| Compound | Symmetry | Functional | ACFDT-RPA formation energy [eV per atom] | RPA cohesive energy [eV per atom] | measured |
|---|---|---|---|---|---|
| hexagonal ScS (scandium monosulfide) | P63/mmc | the RPA on formation and cohesion (on r2SCAN's orbitals) | -2.06 | 5.39 | ScS (Fm-3m): formation enthalpy = -413 kJ/mol (powder, 298 K, mass-loss Knudsen effusion) |